According to DFT-PBEsol, TlInS₂-III (P6₃/mmc, no. 194) has a cell volume per atom of 23.2 Å³/atom. Experiment gives it a volume of 23.63 Å³/atom (diffraction).

According to DFT-PBE, rhombohedral MgRuO₃ (R3c, no. 161) has a cell volume per atom of 10.6 Å³/atom.

At the DFT-PBE level, Na2BrCl (P4/mmm) shows a cell volume per atom of 25.2 Å³/atom.

At the DFT-PBE level, NbV2Si6 (C222) shows a cell volume per atom of 13.5 Å³/atom.

At the DFT-PBEsol level, monoclinic Sn₂SiGe₃ (Cm, no. 8) shows a cell volume per atom of 25.9 Å³/atom.

At the MACE-MPA-0 (machine-learned potential) level, tetragonal Eu₂SeS (P4/mmm, no. 123) shows a cell volume per atom of 27.0 Å³/atom.

At the DFT-PBE level, rhombohedral InAlN₂ (R-3m, no. 166) shows a cell volume per atom of 10.7 Å³/atom.

According to SevenNet-l3i5 (machine-learned potential), trigonal GaAlNP (P3m1, no. 156) has a cell volume per atom of 15.1 Å³/atom.

According to SevenNet-l3i5+D3(BJ) (machine-learned potential), 3R-MoSSe (R3m, no. 160) has a cell volume per atom of 18.3 Å³/atom.

At the SevenNet-0 (machine-learned potential) level, monoclinic In₆AlGaN₈ (Cm, no. 8) shows a cell volume per atom of 14.8 Å³/atom.

According to r²SCAN+D3(BJ), monoclinic In₄Te₂SeS (Cm, no. 8) has a cell volume per atom of 31.9 Å³/atom.

According to DFT-r2SCAN, monoclinic CaCd₂C₃N₆ (C2/m, no. 12) has a cell volume per atom of 13.7 Å³/atom.

According to DFT-PBE, tetragonal HfNi₂Si₂ (I4/mmm, no. 139) has a cell volume per atom of 13.7 Å³/atom.

At the CHGNet 0.3.0 (machine-learned potential) level, rhombohedral RhCo (R-3m, no. 166) shows a cell volume per atom of 12.7 Å³/atom.

At the PBE+D3(BJ) level, monoclinic Bi₂Sb₂STe₅ (Pm, no. 6) shows a cell volume per atom of 31.5 Å³/atom.

According to DFT-PBEsol, cubic Al (Fm-3m, no. 225) has a cell volume per atom of 16.3 Å³/atom. As measured, Al (Fm-3m) has a volume of 16.60 Å³/atom (diffraction).

At the MACE-MPA-0 (machine-learned potential) level, CdZn2SSe2 (Cm) shows a cell volume per atom of 24.4 Å³/atom.

At the PET-OMAD-S (machine-learned potential) level, orthorhombic WTaGe₂Si₂ (F222, no. 22) shows a cell volume per atom of 14.6 Å³/atom.

According to DFT-PBEsol, triclinic PdPt₃Al₃Ge (P1, no. 1) has a cell volume per atom of 14.6 Å³/atom.

According to MACE-MPA-0 (machine-learned potential), hexagonal CO₂ (P6₂22, no. 180) has a cell volume per atom of 8.6 Å³/atom. In experiments on CO2 (Pa-3), the volume is 14.82 Å³/atom (150 K, diffraction).

According to PET-OMAD-S (machine-learned potential), tetragonal CaN₂ (I4/mmm, no. 139) has a cell volume per atom of 12.4 Å³/atom.

At the MACE-MPA-0 (machine-learned potential) level, cubic Si₄Ge₃C (P-43m, no. 215) shows a cell volume per atom of 18.3 Å³/atom.

At the DFT (LDA) level, monoclinic ScCu₂InO₄ (C2/m, no. 12) shows a cell volume per atom of 12.8 Å³/atom.

At the DFT-r2SCAN level, rhombohedral ScInN₂ (R-3m, no. 166) shows a cell volume per atom of 12.0 Å³/atom.